Compound  Symmetry  Theory  Bulk modulus [GPa]  lab value
BePdSe2  #115  r2SCAN  85  -
WSi12As6  R-3  r2SCAN  63  -
ordered ZrSe1.5S1.5  #6  r²SCAN+rVV10  38  -
tetraarsenic trisulfide (As4S3)  #11  r²SCAN+rVV10  11  As4S3 (dimorphite, Pnma): bulk modulus = 17 GPa (isothermal, static compression)
Zr3SnO8  P-43m  r2SCAN  224  -
strontium metaborate (SrB2O4)  #60  r2SCAN  76  -
ZrRhSn  F-43m  r2SCAN  138  -
Hf2InB2  P-6m2  r2SCAN  157  -
Th2CF2  P-3m1  r2SCAN  124  -
K2Co4AsTe3  #38  r2SCAN  32  -
TiSn3O6  #146  r2SCAN  30  -
Nb6InSi  Pmna  r2SCAN  170  -
ordered CuSe0.5S0.5  #129  r2SCAN  30  -
CdSb2  #92  r²SCAN+rVV10  40  -
LaIr4Ge3P9  #146  r2SCAN  169  -
BaSr2PbTe4  #47  r²SCAN+rVV10  37  -
La3Rh2As2O4  #139  r2SCAN  76  -
Cu2V2O7  Fdd2  r²SCAN+U  80  Cu2V2O7 (C2/c): bulk modulus = 53.9 GPa (single crystal, single-crystal X-ray diffraction in helium)
ordered In0.75Al0.25Se  #156  r2SCAN  20  -
In3As2Te  #164  r²SCAN+rVV10  68  -
ordered LuI0.5Br2.5  #43  r2SCAN  11  -
GeAs2Te4  #12  r²SCAN+rVV10  29  -
Rb3Ca2VW2O12  #15  r2SCAN  38  -
BaMg2Ag4  #139  r2SCAN  52  -
YCo3O6  #63  r2SCAN  171  -
Pb2Se7O16  P1  PBEsol  13  -
Sc6ZrN7  #139  r2SCAN  221  -
CaLaC4  I41/amd  r2SCAN  81  -
EuPd3Se4  #223  r2SCAN  89  -
Zr2Nb12N  #99  r2SCAN  173  -
WRuB4  #187  r2SCAN  315  -
Tl2PbVO4  #62  r²SCAN+U  15  -